First-principles data

ordered In0.5Ga0.5N (No. 156), under biaxial strain of +2.4% in the (0001) plane by GLLB-SC => calculated direct gap E_g,dir 1.028 eV [experiment: In0.5Ga0.5N (alloy, wurtzite, P63mc): band gap 1.75 eV (film, 295 K, optical absorption)]
L12 PtCu3, (111) in-plane biaxial strain of +1.5%, no out-of-plane cell relaxation by SevenNet-l3i5 (machine-learned potential) (remark: without LO-TO splitting) => highest phonon wavenumber at q = 0 (without LO–TO splitting) 208 cm⁻¹
KO3Br (No. 160), under biaxial strain of +3.6% in the (0001) plane by PBEsol => average volume per atom 17.2 Å³ per atom [experiment: unstrained KO3Br (R3m): volume 16.95 Å³/atom (diffraction)]
inverse perovskite Ba3PbO by PBE => average volume per atom 34.0 Å³ per atom [experiment: volume 32.54 Å³/atom (diffraction)]
Cs2GeH6 (No. 225) by SCAN => electron effective mass m* 0.42 mₑ
Ga4Sb3P (P-43m) by PET-OMAD-S (machine-learned potential) => B_0 54 GPa
marcasite-type iron diselenide (No. 58), under uniaxial strain of +1% in the [001] direction by HSEsol => calculated E_gap 1.52 eV [experiment: unstrained FeSe2 (Pnnm): band gap 0.9 eV]
ordered Mg0.5Zn0.5O (No. 156), under uniaxial strain of +4.5% in the [0001] direction by LDA => calculated E_gap 1.64 eV [experiment: Mg0.5Zn0.5O (alloy): band gap 4.5 eV (film, metastable solid solution)]